Q: What does r²SCAN+U give for monoclinic Nd2Ti2O7 in P21, #4 (remark: 4f moments left out)?
A: The total magnetic moment per atom is 0.0 μB/atom.

Task: estimate the r2SCAN result for the (100) facet of monoclinic EuSnI4 in P2/m, #10.
Answer: ionization energy 4.3 eV

Q: What does r²SCAN+DMFT at 600 K give for NiAsO3 in P1?
A: The DMFT fractional weight of one magnetic ion species in the states at the poorer gap edge is 40 %.

Q: What does r2SCAN give for the (010) facet of orthorhombic Ba4S3Cl in Cmmm, #65?
A: The specific surface energy is 0.4 J m⁻².

Q: What does PBEsol give for MnP-type IrSi?
A: The volume per atom is 14 Å³ per atom.
When it is measured, the volume is 13.99 Å³/atom (diffraction).

Q: What does r²SCAN+DMFT at 600 K with a fixed double counting give for L21 Co2FeGe?
A: The magnetic-ion contribution to the states at the poorer edge of the DMFT gap (0 if there is no gap or a wide band sets it) is 0.00 % and the average long-lived magnetic moment of the Fe atoms from DMFT is 2.56 Bohr magnetons.

Q: What does r2SCAN give for the (001) facet of triclinic KZn2(HPO4)(PO4) in P-1, #2?
A: The ionization energy is 6.3 eV.

Task: estimate the r2SCAN result for CaZn2 in P63/mmc.
Answer: volume per atom 19 Å³ per atom

Q: What does r²SCANh give for cubic TiV2O7 in Pa-3, #205?
A: The volume per atom is 16 Å³ per atom.

Task: estimate the r2SCAN result for rhombohedral Ca2Ni7 in R-3m, #166.
Answer: ΔEf -0.1 eV/atom

Q: What does r²SCAN+rVV10 give for dimorphite (As4S3) in Pnma?
A: The lattice energy (E_latt) is 105.6 kJ mol⁻¹ and the E_latt (no dispersion correction) is 39.3 kJ mol⁻¹.

Task: estimate the r²SCAN+U result for tetragonal Cu3SiO4 in P4/n, #85.
Answer: largest local moment 0.69 Bohr magnetons, saturation magnetization 0.00 T and energy by which FM order is favored over the best competing order -3 meV per magnetic atom